Calculated properties

compound & symmetry & system & measured & theory & remark & highest phonon wavenumber at q = 0 (without LO–TO splitting) [cm^-1] \\
\hline
HgGaI4 & P-1, triclinic & - & - & r2SCAN+D3(BJ) & without LO-TO splitting & 245 \\
Y2CuGa & P4/mmm, tetragonal & - & - & MACE-MPA-0 (machine-learned potential) & without LO-TO splitting & 153 \\
CuInGa4Te8 & P-42m, tetragonal & - & - & DFT-r2SCAN & without LO-TO splitting & 233 \\
CsBiTe2 & R-3m, rhombohedral & - & - & DFT-PBEsol & without LO-TO splitting & 127 \\
AlGa3N3P & Cm & - & - & SevenNet-0 (machine-learned potential) & without LO-TO splitting & 573 \\
Pb7STe6 & R-3m & - & - & DFT-PBEsol & without LO-TO splitting & 182 \\
wurtzite CdTe & P63mc & - & CdTe (F-43m): highest zone-centre phonon = 141 cm⁻¹ (Raman scattering) & DFT (LDA) & without LO-TO splitting & 154 \\
Hf2TiSe3Te3 & P3m1 & +4.5% uniaxial strain along [11-20] & - & r2SCAN+D3(BJ) & without LO-TO splitting & 259 \\
Pd2Ni & I4/mmm & +3% uniaxial strain along [001] & - & DFT-PBEsol & without LO-TO splitting & 235 \\
LaAg2Al2 & I4/mmm, tetragonal & at 1.5 GPa & - & DFT-PBEsol & without LO-TO splitting & 356 \\
RuCo2Ag & P3m1, trigonal & - & - & DFT-PBEsol & without LO-TO splitting & 313 \\
CaPdAl6 & P4/mmm, tetragonal & -0.8% (001) biaxial strain & - & HISS & without LO-TO splitting & 416 \\
Sc2AsSe & P4/mmm & - & - & DFT (LDA) & without LO-TO splitting & 269 \\
Cu3Sn & P63/mmc & +2% biaxial strain in the (0001) plane, other dimensions held & - & DFT-PBEsol & without LO-TO splitting & 215 \\
BaLa2O2 & I4/mmm & - & - & MACE-MPA-0 (machine-learned potential) & without LO-TO splitting & 347 \\
Li3PTe4 & P-43m & - & - & PET-OMAD-S (machine-learned potential) & without LO-TO splitting & 377 \\
YNbO4 & P2/c, monoclinic & uniaxial strain ε = +2.4% along [100] & unstrained YNbO4 (M fergusonite (monoclinic), C2/c): highest zone-centre phonon = 832 cm⁻¹ (Raman-active modes only, Raman spectroscopy) & DFT-PBEsol & without LO-TO splitting & 782 \\
WMoAl10 & P312, trigonal & - & - & DFT-HSE06 & without LO-TO splitting & 418 \\
MgAgZn2 & P4/mmm & on the lattice of MgPdZn2 & - & DFT-r2SCAN & without LO-TO splitting & 296 \\
CdS & R3m, rhombohedral & +1.5% (0001) biaxial strain & CdS (F-43m): highest zone-centre phonon = 246 cm⁻¹ (film, 4.1 nm, 100 K, in situ resonant Raman) & DFT-PBEsol & without LO-TO splitting & 289 \\
Sr2HfAlO6 & Fm-3m, cubic & - & - & MACE-MPA-0 (machine-learned potential) & without LO-TO splitting & 737 \\
MgNiTh2N4 & Pmm2, orthorhombic & under +3% shear between [001] and [100] & - & PET-MAD-S 1.6 (machine-learned potential) & without LO-TO splitting & 603 \\
La2InAl & P4/mmm, tetragonal & - & - & DFT-PBEsol & without LO-TO splitting & 199 \\
BaCaZn2In2 & P-3m1 & - & - & DFT-PBEsol & without LO-TO splitting & 195 \\
Rb2Mg2PSb & P4mm & - & - & DFT-PBEsol & without LO-TO splitting & 294 \\
CaMg2Sb2 & P-3m1, trigonal & - & - & DFT-PBEsol & without LO-TO splitting & 244 \\
Sc2PtGa3 & P3m1, trigonal & - & - & DFT-r2SCAN & without LO-TO splitting & 241 \\
In3Ga4PAs6 & Cm & - & - & DFT-r2SCAN & without LO-TO splitting & 344 \\
YRuGa & P-62m & - & - & DFT-PBEsol & without LO-TO splitting & 260 \\
CuSiAsSe & R3m & - & - & SevenNet-0 (machine-learned potential) & without LO-TO splitting & 384 \\
Mg2YFe2 & I4/mmm, tetragonal & - & - & DFT-PBEsol & without LO-TO splitting & 347 \\
K6O2S & P-31m, trigonal & at 1.5 GPa & - & DFT-r2SCAN & without LO-TO splitting & 324 \\